With PBEsol, we obtain for Pd a compression modulus of 205 GPa. Measurements on Pd (Fm-3m) find a bulk modulus of 180.8 GPa (fcc).

Calculations on hafnium niobium boride (Hf3NbB8) (space group P6/mmm) with PET-OMAD-S (machine-learned potential) yield a VRH shear modulus G of 204.8 GPa, an isotropic Young's modulus in the Voigt–Reuss–Hill (VRH) scheme of 473.8 GPa, a single-crystal elastic constant C11 of 538.0 GPa, a single-crystal elastic constant C12 of 50.09 GPa, a single-crystal elastic constant C13 of 140.8 GPa and a single-crystal elastic constant C33 of 346.4 GPa.

Calculations on half-Heusler TiNiGe (space group F-43m) with PBE (remark: without LO-TO splitting) yield a top zone-centre optical mode of 275 cm-1.

With r2SCAN, we obtain for yttrium phosphide (YP) (space group Fm-3m) (remark: without LO-TO splitting) a top zone-centre optical mode of 237 cm-1.

Calculations on ordered Ga0.5Al0.5P (space group P-4m2) with PBEsol yield a single-crystal elastic constant C13 of 63.13 GPa, a single-crystal elastic constant C33 of 131.1 GPa, a single-crystal elastic constant C44 of 62.87 GPa, a Voigt-Reuss-Hill Poisson ratio ν_VRH of 0.259, an empirically estimated Vickers hardness of 7.430 GPa and a polycrystalline longitudinal sound velocity of 6.829 km s⁻¹.

With PBEsol, we obtain for aluminum hydride (AlH3) (space group R-3c) (+1% biaxial strain in the (10-10) plane) a mean atomic volume of 8.0 Å³ per atom. When unstrained AlH3 (Pnnm) is measured, the volume is 9.52 Å³/atom (293 K, diffraction).

Calculations on NbAl intermetallic (space group I41/amd) with PBEsol yield a basal-plane resistivity scaling figure of merit (ρ0λ) of 18.42 10⁻¹⁶ Ω m² and a product of resistivity and electron mean free path along the c direction of 8.510 10⁻¹⁶ Ω m².

With PBEsol, we obtain for lanthanum aluminum silicide (LaAlSi) (space group P-6m2) (on the lattice of SrAlSi) a mean nearest-neighbor separation of 2.757 Å and a ⟨d⟩ from the La site to its 12 NNs of 3.375 Å.

Calculations on ZrTaSi2 (space group P4/mmm) with PW91 yield a density of states N(E) averaged over approximately EF ± 0.2 eV of 0.540 states/eV per atom and a Fermi velocity averaged over the Fermi surface of 4.442 10⁵ m/s.

Calculations on aluminum boride (AlB2) (space group P6/mmm) with PET-OMAD-S (machine-learned potential) yield a compression modulus of 185 GPa. As measured, it has a bulk modulus of 170 GPa.

With LDA, we obtain for AgNi intermetallic (space group P-3m1) (on the lattice of RuNi) a density of states N(E) averaged over approximately EF ± 0.2 eV of 1.013 states/eV per atom, a Fermi velocity averaged over the Fermi surface of 2.608 10⁵ m/s, a DOS spin polarization near EF of -59.63 % and a highest spin moment of any atom of 0.463 μB.

Calculations on WGeC2 (space group P3m1) with PBEsol (remark: without LO-TO splitting) yield a top zone-centre optical mode of 688 cm-1.